Simulation summary

Crystal	Symmetry	System	measured	Method	Remark	Highest Γ-point phonon frequency [cm⁻¹]
Ag₄PdY	R3m	-	-	HSE06 hybrid DFT	without LO-TO splitting	259
MoNbSi₄	P4/mmm	-	-	DFT (PBEsol)	without LO-TO splitting	401
SnInF₅	Immm	-	-	r2SCAN meta-GGA	without LO-TO splitting	577
lead tetrafluoride	I4/mmm	(001) biaxial strain, ε = +0.5%	-	rev-vdW-DF2	without LO-TO splitting	568
Ag₂RhMg₃	P4/mmm	-	-	DFT (PBEsol)	without LO-TO splitting	310
MgTiRhGa	F-43m	-	-	r2SCAN meta-GGA	without LO-TO splitting	341
Hf₂PbSrO₆	Imm2	-	-	MACE-MPA-0 (machine-learned potential)	without LO-TO splitting	754
IrTi₂B₂	P4/mbm	-	-	SevenNet-0 (machine-learned potential)	doubtful: it relaxed to a cell whose proportions differ from the given one's by over 8%; without LO-TO splitting	604
tungsten digermanide	I4/mmm	-	-	BLYP	without LO-TO splitting	242
Ga₂RhMg₃	Immm	under uniaxial strain of +2% in the [100] direction	-	r2SCAN meta-GGA	without LO-TO splitting	294
ordered Ge₀.₂₅Si₀.₇₅	P3m1	-	Ge0.25Si0.75 (diamond-type random alloy, Fd-3m): highest zone-centre phonon 502 cm⁻¹ (film, 300 K, Raman scattering)	r2SCAN meta-GGA	without LO-TO splitting	500
Ag₃Pt	P6₃/mmc	-	-	PET-OMAD-S (machine-learned potential)	without LO-TO splitting	191
HfSiS4	I41/amd	-	-	r²SCAN+D3(BJ)	without LO-TO splitting	596
TaNbAsBi	Pc	-	-	DFT (PBEsol)	without LO-TO splitting	263
MoTa₃N₂	P3m1	-	-	PET-OMat-S (machine-learned potential)	without LO-TO splitting	549
NiRh₂ZnC	P4/mmm	-	-	r2SCAN meta-GGA	without LO-TO splitting	583
beryllium nitride	P6₃/mmc	(0001) biaxial strain, ε = +2.4%	-	DFT (PBEsol)	without LO-TO splitting	1124
Zn₂Ir₄NbHf	P4/mmm	-	-	DFT (PBEsol)	without LO-TO splitting	240
GaAgSe₂O₈	C2/m	(001) biaxial strain, ε = -2%	-	r²SCAN+D3(BJ)-ATM	without LO-TO splitting	968
AgCuIn₂	Pm	-	-	r2SCAN meta-GGA	without LO-TO splitting	157
CsRbHOCl	P1	+1.5% biaxial strain in the (001) plane	-	r2SCAN meta-GGA	without LO-TO splitting	3783
K2CdCl2Br2	I4/mmm	-	-	SOGGA	without LO-TO splitting	259
YSc₂N₃	P3̄m1	-	-	PET-OMAD-S (machine-learned potential)	without LO-TO splitting	633
PtTiSi	F4̄3m	-	-	r2SCAN meta-GGA	without LO-TO splitting	295